When a (10-10)-oriented slab of NaSrBi (slab thickness of about 7 Å, indexed in the ordered cell, Sr atoms nearest the surface replaced with Ba) is calculated with HISS+SOC, the electron affinity is 2.26 eV. We ran HSE06 on AuCu2In in I-4m2 and found that its density of states within about 0.4 eV of the Fermi level is 0.236 states/eV per atom. We ran r²SCAN on a (001)-oriented Sc2Ge surface in P4/nmm, #129 (d_slab = 14.8 Å) and found that its mean distance to the nearest neighbour is 2.866 Å, its distance between the film's outermost nuclei is 12.53 Å and its shortest distance between two atoms is 2.805 Å. We ran rVV10 on the La_Y defect in Y3BiO6 in R-3, #148 (substitution level 1/12) (remark: doubtful: it includes the strain energy of another functional's geometry) and found that its substitution energy is 0.40 eV. When the neutral V_Ga defect in Nb4NiGa in P4/mcc, #124 (24 atoms per supercell) is calculated with r²SCAN+rVV10, the density of states within about 0.4 eV of the Fermi level is 0.960 states/eV per atom. When a 2D sheet of GeSeTe in P21/m, #11 (layer number N = 1) is calculated with rVV10, the formation energy is 0.06 eV/atom. We ran vdW-DF-cx on the Ge_As defect in Sc8CAs3S3 in R-3m, #166 (substitution level 1/6) and found that its density of states within about 0.4 eV of the Fermi level is 0.522 states/eV per atom. When MgAgF4 in P21/c, #14 is calculated with r²SCAN, the density of states within about 0.4 eV of the Fermi level is 0.348 states/eV per atom. When the Co_Mn defect in ordered Zr0.5Ti1.5Mn in P4/mmm, #123 (dopant: Co, 12.5%) is calculated with optB88-vdW, the density of states within about 0.4 eV of the Fermi level is 1.092 states/eV per atom. When a (100)-oriented slab of FeCo4Ge (slab thickness of about 15 Å, indexed in the ordered cell, Co atoms nearest the surface replaced with Pt) is calculated with HISS, the density of states within about 0.2 eV of the Fermi level is 0.231 states/eV per atom, the spin polarisation near the Fermi level is -11.81 % and the largest spin moment on one atom is 3.313 μB. When Zn2Al3 in P-3m1, #164 is calculated with LDA (remark: doubtful: it includes the strain energy of another functional's geometry), the formation energy is 0.05 eV/atom. We ran r²SCAN on the Ta_Hf defect in Hf3Zr3RhSb2 in P31m, #157 (substitution level 1/9) and found that its substitution energy is 0.69 eV. We ran r²SCAN-L on disilicon carbide in I41/amd, #141 and found that its volume is 13.1 Å³/atom. We ran vdW-DF3-opt1 on Co2RhNi2Al5 in Amm2, #38 and found that its density of states within about 0.4 eV of the Fermi level is 0.483 states/eV per atom. When a (001)-oriented Y2Al surface in Pnma, #62 (d_slab = 9.4 Å) is calculated with PBEsol, the density of states within about 0.2 eV of the Fermi level is 1.177 states/eV per atom. We ran r²SCAN+SOC on ZrPt2Si2 in P4/nmm, #129 and found that its density of states within about 0.2 eV of the Fermi level is 0.398 states/eV per atom. When a (001)-oriented RuAsTe surface in P21/c, #14 (d_slab = 14.7 Å) is calculated with rSCAN, the work function is 4.69 eV. We ran r²SCAN on the neutral Pd_Ga defect (6-fold site) in ScPdGa4 in P21/m, #11 (relative to the pure elements, supercell of 24 atoms) and found that its formation energy is -1.01 eV. When the neutral V_Sr defect in SrMgAgAl2 in Imm2, #44 (25 atoms per supercell) is calculated with mBEEF, the density of states within about 0.4 eV of the Fermi level is 0.470 states/eV per atom. We ran r²SCAN on La3ZrSb5 in P63/mcm, #193 (remark: doubtful: the cell may not be fully relaxed) and found that its lattice constant a is 9.725 Å and its lattice constant c is 6.358 Å. When it is measured, a = 9.583 Å (295 K, powder X-ray diffraction). When TaAlSi in P3212, #153 is calculated with r²SCAN, the volume is 15.4 Å³/atom. When the neutral V_Sc defect (site 2 of 6) in MgSc3N in P1, #1 (30 atoms per supercell) is calculated with v2-sregTM, the density of states within about 0.4 eV of the Fermi level is 0.983 states/eV per atom. We ran r²SCAN on a (100)-oriented RbCuO2 surface in Cmcm, #63 (d_slab = 4.9 Å) and found that its surface energy is 0.22 J/m2. When a (100)-oriented CaPdAgSi2 surface in I-4m2, #119 (d_slab = 8.4 Å) is calculated with rMS-RPBEl (remark: doubtful), the density of states within about 0.2 eV of the Fermi level is 0.479 states/eV per atom. When the (001) surface of K2TlVSe4 in I-42m (11.4 Å film) is calculated with PBEsol, the calculated smallest direct gap is 0.974 eV. We ran PBEsol on the (110) surface of La6Co2N in C2/m (3.7 Å film) and found that its work function is 2.47 eV. When Y6Ag4AlGa in C2/m, #12 is calculated with HISS, the density of states within about 0.4 eV of the Fermi level is 0.550 states/eV per atom and the energy of mixing from Y3Ag2Al and Y3Ag2Ga in the P-3m1 structure is -0.139 meV/atom. When PtTeSe4 in P-1, #2 is calculated with HSEsol, the density of states within about 0.4 eV of the Fermi level is 0.258 states/eV per atom. We ran LDA on Mg2HgSe2Te in Cmc21, #36 (remark: doubtful: it includes the strain energy of another functional's geometry) and found that its formation energy is -0.80 eV/atom. When Ga substituting for In in Ag5In in R32 (1 in 4) is calculated with PBEsol, the substitution energy is 0.14 eV. When CuZnO2 in P3m1, #156 is calculated with SevenNet-l3i5 (machine-learned potential), the shear modulus (Hill average) is 14.93 GPa, the Young's modulus (Hill average) is 42.83 GPa, the elastic constant C11 is 155.1 GPa, the elastic constant C12 is 132.6 GPa, the elastic constant C13 is 89.42 GPa and the elastic constant C33 is 108.2 GPa. When the neutral V_Ge defect in ordered Hf2Ge0.5Si0.5 in I422, #97 (relative to the pure elements, supercell of 24 atoms) is calculated with SCAN+rVV10 (remark: doubtful: it includes the strain energy of another functional's geometry), the formation energy is 3.90 eV.